Simulation summary

crystal & symmetry & case & theory & E_vac − EF [eV] & lab value \\
\hline
YZrMn4Ge4(001) & P4/mmm, #123 & - & r2SCAN meta-GGA & 3.0 & - \\
Ta6W3Re(10-2) & P2_1/m, #11 & - & r2SCAN meta-GGA & 4.8 & - \\
Ru2FeSn(210) & Fm-3m, #225 & - & r2SCAN+rVV10 & 4.3 & - \\
Ti2MnOs(211) & Fm-3m, #225 & - & r2SCAN meta-GGA & 3.8 & - \\
Li4Pd3Ga(211) & Im-3m, #229 & - & r2SCAN meta-GGA & 3.5 & - \\
YIr2Si2 & I4/mmm & (103) surface & r2SCAN meta-GGA & 4.3 & - \\
Zr4MnCu & I422 & (112) surface & r2SCAN meta-GGA & 3.8 & - \\
Hf2TaC3 & Pnma & (010) surface & r2SCAN meta-GGA & 3.5 & - \\
Zr2NiGe & P21/m & (10-1) surface, no spin & r2SCAN meta-GGA & 4.1 & - \\
La5Al2 & C2/c & (111) surface & r2SCAN meta-GGA & 2.7 & - \\
MgNiIn4 & Cmcm & (010) surface, no spin & r2SCAN meta-GGA & 4.1 & - \\
TaRu2(112) & Pnma, #62 & - & r2SCAN meta-GGA & 4.1 & - \\
Sr2NbMoO6 & C2/m & (111) surface & r2SCAN+rVV10 & 3.2 & - \\
HfCuGa & P63/mmc & (10-13) surface & r2SCAN meta-GGA & 3.9 & - \\
LiCdGe(011) & P2_1/c, #14 & - & r2SCAN meta-GGA & 3.2 & - \\
Na2Sc3Te6(001) & C2/m, #12 & - & r2SCAN meta-GGA & 3.4 & - \\
Pr2Pt3 & Cmce & (112) surface & r2SCAN meta-GGA & 3.6 & - \\
LiPdAl2 & Fm-3m & (331) surface & r2SCAN meta-GGA & 3.7 & - \\
C15 CaPt2 & Fd-3m & (311) surface & r2SCAN+rVV10 & 3.8 & - \\
Li4F3 & R-3m & (01-15) surface & r2SCAN+D4 & 2.0 & - \\
TaNb6Ga(111) & Pm-3, #200 & - & r2SCAN meta-GGA & 3.7 & - \\
Ni3RhSi8(111) & Pm-3m, #221 & non-spin-polarized & RPBE & 4.6 & - \\
Pb & Fm-3m & (111) surface & r2SCAN meta-GGA & 3.6 & work function = 3.8 eV ((111) face, 78 K, constant-current STS of field emission resonances) \\
Nb2B(211) & I4/mcm, #140 & - & r2SCAN meta-GGA & 4.3 & - \\